How well do first-principles methods describe C22H24S2 (P-1)?

Volume: calculated: r²SCAN+D3(BJ) 9.095 Å³/atom; rVV10 9.063 Å³/atom; r²SCAN+rVV10 9.03 Å³/atom; HSE06+D3 9.368 Å³/atom; r²SCAN+D4 9.201 Å³/atom; PET-OMAD-S+D3(BJ) (machine-learned potential) 8.77 Å³/atom | experiment: 9.79 Å³/atom (300 K, diffraction)